Q: What does PET-OMat-S (machine-learned potential) give for Nb2ZrCN2 in P-3m1?
A: The volume per atom is 11.6 Å^3/atom.

Q: What does DFT-PBEsol give for GaVO3 in P63/mmc?
A: The volume per atom is 10.3 Å^3/atom.

Task: estimate the DFT-r2SCAN result for Zn7S3Te3Se in Cm.
Answer: volume per atom 23.6 Å^3/atom

Q: What does DFT-HSE06 give for ordered ScP0.5Sb0.5 in P4/mmm?
A: The volume per atom is 22.1 Å^3/atom.

Q: What does DFT-r2SCAN give for ScCu2Al3 in P6/mmm?
A: The volume per atom is 15.6 Å^3/atom.

Q: What does DFT-r2SCAN give for ZrTi7O4 in P3m1?
A: The volume per atom is 12.7 Å^3/atom.

Q: What does PET-OMat-S (machine-learned potential) give for rock-salt LaS in Fm-3m?
A: The volume per atom is 25.4 Å^3/atom.
When it is measured, the volume is 25.08 Å³/atom (diffraction).

Task: estimate the DFT-r2SCAN result for Cd2SnCaO4 in Pmm2.
Answer: volume per atom 17.8 Å^3/atom